Simulation summary

compound, symmetry, case, theory, remark, result, measured
TaVSe5 (tantalum vanadium selenide), No. 6, at 2 GPa, GGA-PBEsol, -, longest Se–neighbour distance in the first coordination sphere 2.499 angstrom; volumetric strain -8.757 %, -
orthorhombic FeSe2, -, -, PBE+D3(BJ), -, "G_VRH 100.6 GPa; E_Hill 240.3 GPa; Poisson's ratio (Voigt–Reuss–Hill average) 0.195; longitudinal wave speed c_L in a polycrystal 6.008 km s⁻¹; speed of sound (shear waves, polycrystal) 3.698 km s⁻¹", -
CoNi3Cu2Sn2, Pm, +2.4% biaxial strain in the (010) plane, MACE-MPA-0 (machine-learned potential), -, mean atomic volume 13.7 A^3/atom, -
Cd3S2Se, No. 156, -, GGA-PBEsol, -, ρ 5.130 g/cc; average distance from each atom to its closest neighbor 2.542 angstrom; lattice parameter a 4.183 angstrom; lattice constant c 10.26 angstrom; mean Cd-site bond distance (CN = 4) 2.564 angstrom, -
intermetallic AuAg7, No. 25, -, GGA-PBE, -, DOS within ~0.2 eV of E_F 0.259 states/eV per atom, -
hcp Pd, No. 194, -2% biaxial strain in the (10-10) plane, GGA-PBE, -, mean atomic volume 15.2 A^3/atom, unstrained Pd (Fm-3m): volume 14.75 Å³/atom (diffraction)
Pb7S5Te2, C2/m, -, HSE06@PBE, -, calculated band gap E_g 0.58 eV, -
Y2FeAlO6 (yttrium iron aluminum oxide), No. 123, -, GGA-PBE, -, mean atomic volume 10.5 A^3/atom, -
Mg2SiO4, No. 227, +2% uniaxial strain along [001], GGA-PBEsol, -, mean atomic volume 9.5 A^3/atom, unstrained Mg2SiO4 (Fd-3m): volume 9.36 Å³/atom (diffraction)
In2SeS, -, sheet, GGA-PBE, doubtful, VBM depth below vacuum 6.25 eV, -
GaN (gallium nitride), No. 194, -, PET-OMAD-S (machine-learned potential), -, mean atomic volume 9.6 A^3/atom, GaN (P63mc): volume 11.52 Å³/atom (diffraction)
ScTiAl2O6 (scandium titanium aluminum oxide), No. 121, at 5 GPa, DFT-LDA, -, lattice parameter a 4.969 angstrom; lattice constant c 7.099 angstrom; ρ 4.600 g/cc; average distance from each atom to its closest neighbor 1.876 angstrom; mean Ti-site bond distance (CN = 8) 2.285 angstrom, -
intermetallic Co2FeGa, No. 225, -, GGA-PBEsol, -, θ_D from elastic constants 488.8 K, -
TiGa2AlP4 (titanium gallium aluminum phosphide), No. 6, -, PET-OMat-S (machine-learned potential), without LO-TO splitting, highest optical phonon frequency at Γ 418 cm^-1, -
intermetallic Ag3Pd3Sn2, No. 25, -, LDA (VWN), -, DOS within ~0.2 eV of E_F 0.423 states/eV per atom, -
tetragonal ZrOS, P4/nmm, +1% uniaxial strain along [110], GGA-PBEsol, -, calculated band gap E_g 0.63 eV, -
HfPI, No. 156, -, PBE+D3(BJ), -, min. optical phonon freq. at Γ (imag. as negative) 80.85 cm^-1, -
zinc-blende ZnS, F-43m, -, GW (G₀W₀@PBEsol), -, calculated band gap E_g 3.34 eV, "band gap 3.66 eV (zincblende, 300 K)"
NiFe, P2/m, +0.75% shear strain between [100] and [010], GGA-PBE, -, net spin moment 1.63 μB/atom, "unstrained Fe0.5Ni0.5 (alloy, Fm-3m): saturation moment per atom 1.56 μB (single crystal, 300 K, disordered, volume magnetization)"
intermetallic Pd2PtNi5, No. 65, -, GGA-PBEsol, -, DOS within ~0.2 eV of E_F 1.589 states/eV per atom; spin polarization P close to the Fermi level -71.64 %; maximum site-projected spin moment 0.744 Bohr magnetons, -
Hg2Zn2S3Se, No. 156, +1.2% biaxial strain in the (11-20) plane, GGA-PBE, -, mean atomic volume 24.6 A^3/atom, -
CsO3Cl, R3m, -, r²SCAN, -, ρ 3.661 g/cc; average distance from each atom to its closest neighbor 1.841 angstrom; lattice parameter a 6.432 angstrom; lattice constant c 8.217 angstrom; mean Cs-site bond distance (CN = 9) 3.269 angstrom, "density 3.57 g/cm³ (hexagonal, 298 K), a = 6.424, c = 8.254 Å"
Ge3Si5, No. 160, -, GGA-PBEsol, -, lattice parameter a 3.900 angstrom; lattice constant c 38.18 angstrom; ρ 3.550 g/cc; average distance from each atom to its closest neighbor 2.367 angstrom, -
HfZr3O8 (hafnium zirconium oxide), No. 115, +2% uniaxial strain along [110], GGA-PBEsol, -, lattice parameter a 3.605 angstrom; lattice constant c 10.30 angstrom; ρ 7.195 g/cc; average distance from each atom to its closest neighbor 2.078 angstrom; minimum first-shell coordination distance d_min of Zr 2.081 angstrom; longest Zr–neighbour distance in the first coordination sphere 2.081 angstrom, -